Calculated properties

r²SCAN gives B1 neptunium monosulfide a magnetic moment of 2.09 μ_B/atom. TM gives monoclinic B₄CoFe₂Ni in Cm, #8 a magnetic moment of 0.22 μ_B/atom. v2-sregTM predicts that Fe5Si in P-3m1 (-1% biaxial strain in the (0001) plane) has a magnetic moment of 1.59 μ_B/atom. LDA gives tetragonal Ce₂Pt₄Sn₃Zn in P-4m2, #115 a magnetic moment of 0.16 μ_B/atom. LDA+U gives orthorhombic Mg₃MnO₄ in Pmmm, #47 (+1.6% equibiaxial strain in (010)) a magnetic moment of 0.00 μ_B/atom. r2SCAN+rVV10 gives monoclinic CoCuTiW in Pm, #6 a magnetic moment of 0.18 μ_B/atom. r²SCAN gives hexagonal Au₃CuNi₈ in P-6m2, #187 (pressure: 3 GPa) (remark: doubtful) a magnetic moment of 0.39 μ_B/atom. r2SCAN+rVV10 predicts that tetragonal CoNb₃ in P4/mmm, #123 has a magnetic moment of 0.30 μ_B/atom. r2SCAN+SOC gives tetragonal Al₂FeInRh₄ in P4/mmm, #123 (remark: not the ground state) a magnetic moment of 0.56 μ_B/atom. Measurements on unstrained Ba3NiNb2O9 (P-3m1) find a saturation moment per atom of 0.1467 μB (polycrystal, in a saturating field, 1.4 K, high-field DC magnetization). r²SCAN gives triple perovskite barium nickel niobate (-2.25% uniaxial deformation along [11-20]) a magnetic moment of 0.13 μ_B/atom. GGA-PBEsol gives monoclinic CoCu₃Ni₄ in P2/m, #10 (-1% equibiaxial strain in (001)) a magnetic moment of 0.40 μ_B/atom. r²SCAN predicts that trigonal BaO₆RhS in P312, #149 has a magnetic moment of 0.11 μ_B/atom. HSE06 gives Pt3Ir2PdNi6 in Pmm2 (remark: doubtful: the cell isn't fully relaxed) a magnetic moment of 0.72 μ_B/atom. r2SCAN+D3(BJ) predicts that rhombohedral HfSe₆VZr in R3, #146 has a magnetic moment of 0.12 μ_B/atom. r²SCAN gives tetragonal Co₂MnTl₃ in P4/mmm, #123 a magnetic moment of 1.14 μ_B/atom. GGA-PBEsol gives FePt3Co12 in P4/mmm a magnetic moment of 1.49 μ_B/atom. LDA (VWN) gives cubic CrMn₂Pd in Fm-3m, #225 (remark: doubtful) a magnetic moment of 1.11 μ_B/atom. r²SCAN predicts that tetragonal Cr₃FeS₄ in I-42m, #121 (remark: doubtful: the cell isn't fully relaxed) has a magnetic moment of 1.90 μ_B/atom. TASK gives beta-manganese dioxide a magnetic moment of 0.00 μ_B/atom. M06-2X gives BaLaFeSnO6 in Pc (spins ferromagnetic) a magnetic moment of 0.50 μ_B/atom. M06-SX gives hexagonal CsVCl₃ (cesium vanadium trichloride) in P6₃/mmc, #194 (+1.5% (0001) biaxial strain, out-of-plane dimension fixed) (remark: doubtful: the run may have ended in a false, metastable or unconverged electronic or spin state) a magnetic moment of 0.50 μ_B/atom. BEEF-vdW predicts that trigonal Co₅Ni₃Pt₂ in P3m1, #156 (pressure: 5 GPa) has a magnetic moment of 1.14 μ_B/atom. HISS gives tetragonal CoCuPt₄Ru₂ in P4/mmm, #123 a magnetic moment of 1.19 μ_B/atom. r²SCAN predicts that RhAgP2O8 in C2/m (+3% biaxial strain in the (001) plane) (remark: doubtful) has a magnetic moment of 0.07 μ_B/atom. GGA-PBEsol gives tetragonal BeMn₃Te₄ in P-4m2, #115 (uniaxially strained by +2.25% along [110], zero transverse strain) a magnetic moment of 0.00 μ_B/atom. r²SCAN predicts that Cr2MoMnO8 in Cm has a magnetic moment of 0.75 μ_B/atom. PBEsol+SOC gives tetragonal Ge₂Ni₂Np in I4/mmm, #139 (remark: not the ground state) a magnetic moment of 0.64 μ_B/atom. MS2 predicts that orthorhombic HfO₈Ta₂V in C222, #21 (pressure: 12 GPa) has a magnetic moment of 0.22 μ_B/atom. HSE06 predicts that RbCrVCl6 in P-31c has a magnetic moment of 0.67 μ_B/atom. GGA-PBEsol predicts that monoclinic CoFe₁₀Pd in C2/m, #12 has a magnetic moment of 2.26 μ_B/atom. rVV10 gives triclinic C₄H₁₀Br₂CuN₁₀ in P-1, #2 (pressure: 2 GPa) a magnetic moment of 0.04 μ_B/atom. GGA-PBEsol gives Sc3Zr3MnSb2 in P-62m (at 2 GPa) a magnetic moment of 0.05 μ_B/atom.